Calculated properties

Q: What does GGA-PBEsol give for tiemannite (HgSe) (remark: without LO-TO splitting)?
A: The highest-frequency Γ mode without LO–TO splitting is 124 cm-1.
In experiments on it, the highest zone-centre phonon is 132 cm⁻¹ (far-infrared reflectivity).